First-principles data

We ran r2SCAN+rVV10 on ZnIn$_{2}$P$_{2}$ (space group No. 8) and found that its bulk modulus is 37 GPa.
We ran r²SCAN on Ni3In2S2 (space group R-3m) and found that its bulk modulus is 87 GPa.
When LiBiPd2O4 (space group P4/nmm) is calculated with r²SCAN, the bulk modulus is 84 GPa.
We ran GGA-PBE on Er3Mo2B10 (space group P6/mmm) and found that its bulk modulus is 219 GPa.
When VCr$_{2}$ReB$_{4}$ (space group No. 44) is calculated with GGA-PBE, the bulk modulus is 311 GPa.
When RbFe$_{2}$Br$_{2}$F$_{5}$ (space group No. 139) is calculated with r2SCAN+rVV10, the bulk modulus is 35 GPa.
When LaRhGe (space group No. 62) is calculated with r²SCAN, the bulk modulus is 100 GPa.
When BiHf$_{4}$Te$_{3}$ (space group No. 187) is calculated with r²SCAN, the bulk modulus is 102 GPa.
We ran r²SCAN on SnF$_{3}$ (space group No. 225) and found that its bulk modulus is 55 GPa.
When TlVMo3S8 (space group R-3m) is calculated with r2SCAN+rVV10, the bulk modulus is 43 GPa.
We ran GGA-PBE on TiVSb (space group No. 139) and found that its bulk modulus is 117 GPa.
We ran r2SCAN+rVV10 on orthorhombic Tl3ThF7 (space group Cmcm) and found that its bulk modulus is 50 GPa.
When GdPdSb (space group P63mc) is calculated with r²SCAN, the bulk modulus is 92 GPa.
When Hg2GeTe4 (space group I-42m) is calculated with r2SCAN+rVV10, the bulk modulus is 21 GPa.
When Ag2ZrF8 (space group C2/m) is calculated with r²SCAN, the bulk modulus is 21 GPa.
We ran r²SCAN on Mg2CrN3 (space group Cmc21) and found that its bulk modulus is 103 GPa.
When RbAl2PS6 (space group I4cm) is calculated with r²SCAN, the bulk modulus is 13 GPa.
When Ti6BiSb (space group Pmna) is calculated with GGA-PBE, the bulk modulus is 111 GPa.
When tetragonal bismuth oxychloride (space group No. 129) is calculated with r2SCAN+rVV10, the bulk modulus is 61 GPa. In the lab, BiOCl (P4/nmm) shows a bulk modulus of 54 GPa (nanostructure, high-pressure X-ray diffraction).
When VCrReMn (space group P4/nmm) is calculated with r²SCAN, the bulk modulus is 165 GPa.
When TlAuSe (space group Pmma) is calculated with r2SCAN+rVV10, the bulk modulus is 31 GPa.
When V$_{2}$AlB$_{2}$ (space group No. 65) (spin-restricted) is calculated with r²SCAN, the bulk modulus is 199 GPa.
We ran r²SCAN on HfRu3B (space group P4/mbm) and found that its bulk modulus is 271 GPa.
We ran r²SCAN on LiTaOS (space group R-3m) and found that its bulk modulus is 124 GPa.